{"compound": "HfTi2NbN4", "space_group": "P2/m, no. 10", "method": "GGA-PBEsol", "volume [Å3/atom]": 10.1}
{"compound": "Al3P2As", "space_group": "Imm2, no. 44", "method": "GGA-PBE", "volume [Å3/atom]": 21.8}
{"compound": "SnO2", "space_group": "P3121", "method": "PET-OMAD-S (machine-learned potential)", "volume [Å3/atom]": 16.5, "experimental value": "SnO2 (P42/mnm): volume 11.91 Å³/atom (diffraction)"}
{"compound": "Ga2AlPAs2", "space_group": "Imm2, no. 44", "method": "GFN1-xTB (tight binding)", "volume [Å3/atom]": 22.7}
{"compound": "zinc-blende aluminum phosphide", "space_group": "F-43m, no. 216", "method": "PET-OMat-S (machine-learned potential)", "volume [Å3/atom]": 20.9}
{"compound": "HfZrSi2S8", "space_group": "Pmm2, no. 25", "system": "at p = 7.5 GPa", "method": "GGA-PBEsol", "volume [Å3/atom]": 17.6}
{"compound": "BaCuP", "space_group": "P6_3/mmc, no. 194", "system": "uniaxial [0001] strain of +1%", "method": "LDA", "volume [Å3/atom]": 22.2}
{"compound": "WMoSe4", "space_group": "P-6m2, no. 187", "system": "-1% biaxial strain parallel to (0001)", "method": "GFN1-xTB (tight binding)", "remark": "doubtful: it relaxed to a cell whose proportions differ from the given one's by over 8%", "volume [Å3/atom]": 19.0}
{"compound": "ZrSe2", "space_group": "P-3m1", "method": "rev-vdW-DF2", "volume [Å3/atom]": 25.2}
{"compound": "Hf2N2O", "space_group": "Cmc2_1, no. 36", "method": "GGA-PBE", "volume [Å3/atom]": 20.3}
{"compound": "MoTaS3Se", "space_group": "P-6m2, no. 187", "method": "PBE+D3(BJ)", "volume [Å3/atom]": 18.7}
{"compound": "Pb3Ge2Si", "space_group": "P3m1", "system": "at 1 GPa", "method": "PET-OMat-S (machine-learned potential)", "volume [Å3/atom]": 31.9}
{"compound": "PdNiGeSi", "space_group": "Pmn2_1, no. 31", "system": "-3% biaxial strain parallel to (001)", "method": "GGA-PBEsol", "volume [Å3/atom]": 13.6}
{"compound": "InAlAsSb", "space_group": "Pmm2, no. 25", "method": "PET-OMat-S (machine-learned potential)", "volume [Å3/atom]": 29.7}
{"compound": "Ge2BiSbS5", "space_group": "R3m", "method": "rev-vdW-DF2", "volume [Å3/atom]": 23.4}
{"compound": "SnGe2Te3", "space_group": "Immm, no. 71", "method": "PET-OMat-S (machine-learned potential)", "volume [Å3/atom]": 29.0}
{"compound": "GdOBr", "space_group": "P4/nmm", "method": "PBE+D3(BJ)", "volume [Å3/atom]": 20.0}
{"compound": "In2Bi", "space_group": "P6/mmm, no. 191", "method": "GGA-PBE", "volume [Å3/atom]": 29.9}
{"compound": "HfZrTaN3", "space_group": "P3m1, no. 156", "system": "at p = 10 GPa", "method": "GGA-PBE", "volume [Å3/atom]": 11.2}
{"compound": "MoTe4Br", "space_group": "P-1, no. 2", "method": "r2SCAN+D3(BJ)", "volume [Å3/atom]": 30.4}
{"compound": "LiCu2H6", "space_group": "P321, no. 150", "method": "GGA-PBEsol", "volume [Å3/atom]": 6.9}
{"compound": "cubic rubidium fluorosilicate", "system": "uniaxial [001] strain of -0.5%", "method": "GGA-PBE", "volume [Å3/atom]": 17.9}
{"compound": "Mo6AlPt", "space_group": "Pm-3, no. 200", "method": "PET-OMAD-S (machine-learned potential)", "volume [Å3/atom]": 15.1}
{"compound": "Ag2GaAlO4", "space_group": "P-6m2, no. 187", "method": "MACE-MPA-0 (machine-learned potential)", "volume [Å3/atom]": 12.0}
{"compound": "CdZnTe2", "space_group": "P3m1, no. 156", "method": "PET-OMAD-S (machine-learned potential)", "volume [Å3/atom]": 31.1}
{"compound": "Al3PAs2", "space_group": "Cc, no. 9", "method": "GGA-PBEsol", "volume [Å3/atom]": 22.1}
{"compound": "Si9C", "space_group": "Imm2, no. 44", "method": "Tersoff (force field)", "volume [Å3/atom]": 17.6}
{"compound": "Sr2NbTiO6", "space_group": "P4/mmm, no. 123", "system": "at p = 8 GPa", "method": "SevenNet-0 (machine-learned potential)", "volume [Å3/atom]": 12.5}
{"compound": "ZrW2TiSi4", "space_group": "Pm, no. 6", "method": "GGA-PBEsol", "volume [Å3/atom]": 14.8}
{"compound": "Mg5ZnO6", "space_group": "Cmmm", "system": "at 12 GPa", "method": "rigid-ion Morse (force field)", "volume [Å3/atom]": 8.9}
{"compound": "Cu2GaAlS4", "space_group": "I-4, no. 82", "system": "+2.25% biaxial strain parallel to (001)", "method": "GGA-PBE", "volume [Å3/atom]": 19.5}
{"compound": "KTlCr2F6", "space_group": "Fm-3m, no. 225", "system": "+1% biaxial strain parallel to (001)", "method": "MACE-MPA-0 (machine-learned potential)", "remark": "doubtful: this method may have relaxed the cell to another structure than the given one", "volume [Å3/atom]": 16.0}